Crystal & Space group & Case & Method & Remark & Result & observed \\
\hline
YBi$_3$O$_4$Se$_2$ & Amm2 & (001) plane strained biaxially by +1%, remaining dimensions unchanged & r2SCAN & - & average nearest-neighbor distance ⟨d$_{NN}$⟩ 2.478 Å; shortest Se–neighbor distance in the first coordination shell 3.214 Å; distance from selenium to the furthest atom in its first coordination sphere 3.910 Å & - \\
ordered BaFeRhSb$_{0.5}$As$_{1.5}$ & C2 & - & PBEsol & - & lowest zone-centre optic mode frequency (negative when imaginary) 66.40 1/cm & - \\
ordered Sr$_{0.25}$Ca$_{0.75}$O & Pm$\bar{3}$m & under biaxial strain of +2% in the (001) plane & r2SCAN & - & lowest zone-centre optic mode frequency (negative when imaginary) 139.7 1/cm; ε$_∞$ (isotropic average) 3.517; static refractive index n(0) averaged over directions 1.875; double refraction (n$_e$ − n$_o$) 0.006 & - \\
ordered In$_{0.5}$Al$_{0.5}$As$_{0.5}$Sb$_{0.5}$ & Pmm2 & +1.2% uniaxial deformation along [010] & MS2 & - & calculated electronic band gap 0.45 eV & - \\
Zr2WGe2Si4 & C222 & - & PET-MAD-S 1.6 (machine-learned potential) & - & ΔE$_f$ -0.35 eV per atom & - \\
NbTi$_5$C$_6$ & P$\bar{3}$m1 & +1.5% uniaxial deformation along [0001] & PET-MAD-S 1.6 (machine-learned potential) & - & average volume per atom 10.5 A^3/atom & - \\
SrHfCoAs$_2$ & I$\bar{4}$m2 & - & r2SCAN & - & lowest zone-centre optic mode frequency (negative when imaginary) 81.78 1/cm & - \\
BaZnSiGe$_2$ & I4mm & - & HSE06 & doubtful: it includes the strain energy of another functional's geometry & ΔE$_f$ -0.28 eV per atom & - \\
K$_3$AuO$_2$ & Ibam & - & HSE06 & without LO-TO splitting & highest phonon wavenumber at q = 0 (without LO–TO splitting) 503 1/cm & - \\
CoNiW$_2$Sb$_4$ & P$\bar{3}$m1 & - & SevenNet-l3i5 (machine-learned potential) & doubtful: it relaxed to a cell whose proportions differ from the given one's by over 8%; without LO-TO splitting & highest phonon wavenumber at q = 0 (without LO–TO splitting) 194 1/cm & - \\
Sc$_3$Mn$_2$Pd & P4/mmm & - & r2SCAN & without LO-TO splitting & highest phonon wavenumber at q = 0 (without LO–TO splitting) 232 1/cm & - \\
ordered AlP$_{0.125}$As$_{0.625}$Sb$_{0.25}$ & R3m & - & HSE12+SOC & - & calculated smallest direct gap 1.478 eV & - \\
W4MoC5 & P-6m2 & - & r2SCAN+SOC & - & density of electronic states g(E) within roughly 0.2 eV on either side of the Fermi level 0.146 states/eV per atom & - \\
Sc$_2$RuZn$_2$ & I4/mmm & - & r2SCAN & - & unit-cell parameter a 3.234 Å; unit-cell edge length c 16.20 Å; density 6.309 g cm⁻³; average nearest-neighbor distance ⟨d$_{NN}$⟩ 2.695 Å & - \\
MgSe$_2$ & C2/m & - & r2SCAN & - & calculated electronic band gap 0.25 eV & - \\
PbFCl-type lanthanum fluoride selenide & - & - & LDA & - & average volume per atom 19.4 A^3/atom & - \\
NbMo5 & Cmmm & on the lattice of VMo5 & LDA & - & calculated electronic band gap 0.00 eV & - \\
rock-salt cadmium oxide & - & under biaxial strain of -1.6% in the (001) plane & PET-OMAD-S (machine-learned potential) & - & lowest zone-centre optic mode frequency (negative when imaginary) 213.7 1/cm & - \\
Ti$_6$Al$_2$As & P$\bar{6}$2m & - & HSE06 & doubtful: it includes the strain energy of another functional's geometry & ΔE$_f$ -0.53 eV per atom & - \\
CaSbN & P21/m & - & PBEsol & - & ΔE$_f$ -0.62 eV per atom & - \\
BeCd$_2$ZnS$_4$ & R3m & uniaxially strained by +2.4% along [11$\bar{2}$0], zero transverse strain & PET-OMAD-S+D3(BJ) (machine-learned potential) & - & strain-induced change in total energy 3.392 meV/atom; uniaxial stress σ (positive in tension) 2.255 GPa & - \\
germanium phosphide (GeP) & R$\bar{3}$m & - & r2SCAN+D3(BJ) & - & average volume per atom 21.6 A^3/atom & GeP (C2/m): volume 20.75 Å³/atom (90 K, diffraction) \\
BaPt$_4$Cd & F$\bar{4}$3m & lattice fixed to that of BaPt$_4$In & HSE06 & - & density of electronic states g(E) within roughly 0.2 eV on either side of the Fermi level 0.473 states/eV per atom & - \\
PtCu$_2$Al$_4$ & Cmmm & - & r2SCAN & - & density 7.012 g cm⁻³; average nearest-neighbor distance ⟨d$_{NN}$⟩ 2.519 Å; unit-cell parameter a 6.072 Å; lattice constant b 8.181 Å; unit-cell edge length c 4.100 Å; ⟨d⟩ from the Pt site to its 12 NNs 2.686 Å & - \\
PtCuAgSb & F$\bar{4}$3m & - & HISS+SOC & - & density of electronic states g(E) within roughly 0.2 eV on either side of the Fermi level 0.229 states/eV per atom; mean carrier speed at the Fermi energy 10.27 10⁵ m/s & - \\
eta-AuSn$_4$ & Ccce & +0.8% uniaxial deformation along [100] & r2SCAN & - & average volume per atom 25.6 A^3/atom & unstrained AuSn4 (Aea2): volume 24.84 Å³/atom (diffraction) \\
ordered MgSiP$_{0.5}$Sb$_{0.5}$As & C2 & under biaxial strain of +1.5% in the (001) plane & r2SCAN & - & calculated smallest direct gap 1.293 eV & - \\
W$_2$MoRu & Fm$\bar{3}$m & - & PET-OMAD-S (machine-learned potential) & - & Voigt–Reuss–Hill shear modulus 77.71 GPa; isotropic Young's modulus in the Voigt–Reuss–Hill (VRH) scheme 214.3 GPa; elastic modulus C$_{11}$ 353.5 GPa; elastic modulus C$_{12}$ 264.6 GPa; elastic modulus C$_{44}$ 113.0 GPa; Poisson's ratio (Hill) 0.379 & - \\
Cd2Si2P3Sb & C2 & - & r2SCAN0 & - & calculated smallest direct gap 2.264 eV & - \\
ordered Sc$_4$ZrMg$_{0.5}$Zn$_{0.5}$ & I4/mmm & - & PBEsol & - & average volume per atom 22.2 A^3/atom & - \\
Ga$_3$AsS$_2$ & Immm & - & SevenNet-0 (machine-learned potential) & doubtful: it relaxed to a cell whose proportions differ from the given one's by over 8% & ΔE$_f$ -0.29 eV per atom & - \\
Sc$_2$BiSe & R$\bar{3}$m & lattice fixed to that of In$_2$BiSe & HSE06 & without LO-TO splitting & highest phonon wavenumber at q = 0 (without LO–TO splitting) 159 1/cm & - \\